Al (aluminum) / r2SCAN+SOC / density of states within about 0.2 eV of the Fermi level 0.353 states/eV per atom / mean Fermi velocity 15.32 10⁵ m/s / Drude plasma energy (mean over directions) 12.36 eV / resistivity times mean free path, ρλ (mean over directions) 5.311 10⁻¹⁶ Ω m² [experiment: plasma energy 14.8 eV, product of resistivity and mean free path 7.6 10⁻¹⁶ Ω m² (single crystal, by Fuchs' model, residual resistivity against thickness)]